Computed values

| Compound | Space group | System | Method | Volume [Å³ per atom] | observed |
|---|---|---|---|---|---|
| Mg3ZnS4 | I-42m | - | DFT (r2SCAN) | 22 | - |
| Ag3Ga | Pm-3m | (111) in-plane biaxial strain of +1.6% | vdW-DF3-opt1 | 17 | - |
| Mg2CuSn | P4/mmm | - | r2SCAN+SOC | 19 | - |
| Li2Hg2PSb | R3m | under uniaxial strain of -0.5% in the [1-100] direction | PET-MAD-S 1.6 (machine-learned potential) | 22 | - |
| HfRh | Cmcm | - | DFT (PBEsol) | 17 | HfRh (Pm-3m): volume 16.80 Å³/atom (diffraction) |
| NaLiBe2P2 | P-3m1 | - | DFT (PBEsol) | 15 | - |
| BaScMg2In2 | P-3m1 | - | optB86b-vdW | 28 | - |
| MgTaPd6 | P4/mmm | - | EAM (force field) | 16 | - |
| CuC2NH2Br | P-1 | (010) in-plane biaxial strain of +1.2% | r2SCAN+D3(BJ) | 13 | unstrained CuC2NH2Br (P-1): volume 13.89 Å³/atom (120 K, diffraction) |
| Sr2HfS4 | I4/mmm | - | DFT (LDA) | 24 | - |
| RbScO2 | P6_3/mmc | under uniaxial strain of +1% in the [1-100] direction | CAM-B3LYP | 15 | unstrained RbScO2 (P63/mmc): volume 14.63 Å³/atom (diffraction) |
| ZrTiAl6 | P-6m2 | - | optB86b-vdW | 17 | - |
| carborundum | Cmmm | (001) in-plane biaxial strain of -0.8% | r2SCAN+D3(BJ) | 14 | unstrained SiC (27-layer polytype, R3m): volume 10.34 Å³/atom (diffraction) |
| MgCd3S2Se2 | R3m | pressurized to 6 GPa | DFT (PBEsol) | 24 | - |
| CaSrSb | I4/mmm | - | MS-PBEl | 36 | - |
| Ca2PdSi | Amm2 | - | rev-vdW-DF2 | 25 | - |
| VTiCN | R3m | at 7.5 GPa | rSCAN | 9 | - |
| bismuthinite (bismuth sulphide) | Pnma | - | rVV10 | 26 | volume 24.91 Å³/atom (diffraction) |
| zinc blende cadmium monoxide | - | pressurized to 12 GPa | DFT (r2SCAN) | 15 | CdO (Fm-3m) at ambient pressure: volume 12.94 Å³/atom (diffraction) |
| NbZnCu4 | F-43m | - | optB86b-vdW | 13 | - |
| BeCdSe2 | Cm | - | PET-OMAD-S+D3(BJ) (machine-learned potential) | 21 | - |
| CaY2SnN | P4/mmm | - | rSCAN | 22 | - |
| ZnPd5As | P4/mmm | - | AM05 | 15 | - |
| Li2TlSb | Fm-3m | - | r2SCANh | 22 | - |